First-principles data

[PET-OMat-S (machine-learned potential)] orthorhombic Nb2MoWPt2Al10 [Fmm2], under an applied pressure of 5 GPa: atomic volume = 15.1 Å3/atom
[DFT (r2SCAN)] monoclinic ZrVSi2O7 [C2], FM: atomic volume = 11.7 Å3/atom
[hybrid DFT (HSE06)] tetragonal La2Rh4GaAl3 [P-4m2]: atomic volume = 18.7 Å3/atom
[DFT (PBEsol)] Mg3ZnO4 [Pmmm], +2% biaxial strain in the (100) plane: atomic volume = 9.7 Å3/atom
[r2SCAN+SOC] trigonal Nb2TiWC4 [P3m1]: atomic volume = 12.7 Å3/atom
[r2SCAN+D3(BJ)] orthorhombic CBrN [Pmmn], ε_biax = +1.6% in the (010) plane: atomic volume = 22.2 Å3/atom
[PET-OMat-S (machine-learned potential)] AsGa3N4 [Pmm2]: atomic volume = 12.8 Å3/atom
[rVV10] triclinic C6H4ClNO2 [P1], under an applied pressure of 6 GPa: atomic volume = 8.8 Å3/atom; vs expt.: C6H4ClNO2 (P1) at ambient pressure: volume 11.08 Å³/atom (90 K, diffraction)
[DFT (PBEsol)] monoclinic Cd2Ga2Sn3 [C2/c], ordering with P-1 symmetry, 75% of pairs unlike: atomic volume = 23.6 Å3/atom
[DFT (PBEsol)] Heusler MnCo2Si [Fm-3m], -0.8% biaxial strain in the (001) plane: atomic volume = 10.7 Å3/atom; vs expt.: unstrained MnCo2Si (Fm-3m): volume 11.09 Å³/atom (diffraction)
[DFT (r2SCAN)] tetragonal Ag2FeCuAs2O8 [P-4]: atomic volume = 14.0 Å3/atom
[DFT (r2SCAN)] orthorhombic BaMn3O4 [Cmmm]: atomic volume = 15.4 Å3/atom
[DFT (r2SCAN)] In5GaNAs5 [Cm], at 6 GPa: atomic volume = 23.1 Å3/atom
[PET-MAD-S 1.6 (machine-learned potential)] rhombohedral Hf2Zr2N3 [R3m], uniaxial [0001] strain of +1.6%: atomic volume = 13.7 Å3/atom
[SevenNet-0+D3(BJ) (machine-learned potential)] monoclinic Si2H2Cl4 [P2_1/c]: atomic volume = 22.7 Å3/atom
[hybrid DFT (HSE06)] rhombohedral MnIr2Al4 [R-3m]: atomic volume = 15.0 Å3/atom
[rev-vdW-DF2] monoclinic MoPt2S6 [C2/m]: atomic volume = 18.6 Å3/atom
[DFT (PBEsol)] trigonal Au2GeSe3 [P31m]: atomic volume = 25.5 Å3/atom
[SevenNet-l3i5 (machine-learned potential)] Ti3MoSe6 [R-3]: atomic volume = 20.4 Å3/atom
[MACE-MPA-0 (machine-learned potential)] La2HfN2S2 [I4/mmm]: atomic volume = 18.8 Å3/atom
[DFT (PBEsol)] tetragonal Al4GaSb5 [I-4]: atomic volume = 29.2 Å3/atom
[PET-OMat-S (machine-learned potential)] IrPt2PdSi4 [Pm]: atomic volume = 15.0 Å3/atom
[B3LYP] cubic Mg6Si2NF [Fm-3m]: atomic volume = 15.7 Å3/atom
[DFT (r2SCAN)] TiNb6Al [Amm2]: atomic volume = 17.6 Å3/atom